Ba2Sn3O8 (space group C2/m), +1.5% biaxial strain in the (001) plane; GGA-PBEsol (remark: without LO-TO splitting); highest Γ-point phonon frequency: 592 cm-1
D022 VNi3 (space group I4/mmm), +0.8% uniaxial strain along [001]; HSE (remark: without LO-TO splitting); highest Γ-point phonon frequency: 288 cm-1
MgScAuCu (space group F-43m); HSE (remark: without LO-TO splitting); highest Γ-point phonon frequency: 259 cm-1
ZrTeS4 (space group P2/m, No. 10), shear strain of +3.6% between the [100] and [010] directions; rVV10 (remark: without LO-TO splitting); highest Γ-point phonon frequency: 302 cm-1
PbLaO2Br (space group I4mm, No. 107); GGA-PBEsol (remark: without LO-TO splitting); highest Γ-point phonon frequency: 421 cm-1
Ta3NbS8 (space group R-3m, No. 166); rVV10 (remark: without LO-TO splitting); highest Γ-point phonon frequency: 360 cm-1
Nb4S3Se5 (space group P3m1, No. 156); rVV10 (remark: without LO-TO splitting); highest Γ-point phonon frequency: 348 cm-1
BeZnHg4Se4Te2 (space group Cm, No. 8), at 4 GPa; GGA-PBEsol (remark: without LO-TO splitting); highest Γ-point phonon frequency: 486 cm-1
Sc2HfCu (space group P4/mmm, No. 123); BEEF-vdW (remark: without LO-TO splitting); highest Γ-point phonon frequency: 181 cm-1
Au2AgNiIn2 (space group C2, No. 5); PET-OMat-S (machine-learned potential) (remark: without LO-TO splitting); highest Γ-point phonon frequency: 207 cm-1
PdAgZn (space group I4mm, No. 107); HSE (remark: doubtful: it relaxed to a cell whose proportions differ from the given one's by over 8%; without LO-TO splitting); highest Γ-point phonon frequency: 179 cm-1
NbW2S4Te2 (space group Cm, No. 8), at 4.5 GPa; rVV10 (remark: without LO-TO splitting); highest Γ-point phonon frequency: 384 cm-1
Be2CdZn2Te5 (space group R3m, No. 160); GGA-PBEsol (remark: without LO-TO splitting); highest Γ-point phonon frequency: 477 cm-1
γ-germanium(IV) nitride (space group Fd-3m, No. 227), at 10 GPa; r2SCAN+D3(BJ) (remark: without LO-TO splitting); highest Γ-point phonon frequency: 915 cm-1; vs experimental value: Ge3N4 (Fd-3m) at ambient pressure: highest zone-centre phonon = 856 cm⁻¹ (powder, Raman spectroscopy)
Co2AlSi2 (space group P-3m1, No. 164), under biaxial strain of +1% in the (0001) plane; HSE (remark: without LO-TO splitting); highest Γ-point phonon frequency: 445 cm-1
BiSb3SeTe5 (space group R3m, No. 160); rVV10 (remark: without LO-TO splitting); highest Γ-point phonon frequency: 160 cm-1
Ge4Se3S (space group Cm, No. 8); r²SCAN (remark: without LO-TO splitting); highest Γ-point phonon frequency: 321 cm-1
NaLiTe (space group P-62m, No. 189); GGA-PBEsol (remark: without LO-TO splitting); highest Γ-point phonon frequency: 344 cm-1
LuCuOS (space group R-3m, No. 166); MACE-MPA-0 (machine-learned potential) (remark: without LO-TO splitting); highest Γ-point phonon frequency: 464 cm-1
InGa5As6 (space group P31m), -3% uniaxial strain along [11-20]; GFN1-xTB (tight binding) (remark: without LO-TO splitting); highest Γ-point phonon frequency: 251 cm-1
HfNbCSn (space group P-6m2, No. 187); PET-MAD-S 1.6 (machine-learned potential) (remark: without LO-TO splitting); highest Γ-point phonon frequency: 580 cm-1
tetrapalladium sulfide (Pd4S) (space group P-42_1c, No. 114); SevenNet-l3i5 (machine-learned potential) (remark: without LO-TO splitting); highest Γ-point phonon frequency: 258 cm-1
Sc2TiN (space group Immm); PET-OMAD-S (machine-learned potential) (remark: without LO-TO splitting); highest Γ-point phonon frequency: 580 cm-1
copper metasilicate (CuSiO3) (space group Pmma, No. 51), under biaxial strain of -0.5% in the (001) plane; SevenNet-0+D3(BJ) (machine-learned potential) (remark: not the ground state; without LO-TO splitting); highest Γ-point phonon frequency: 910 cm-1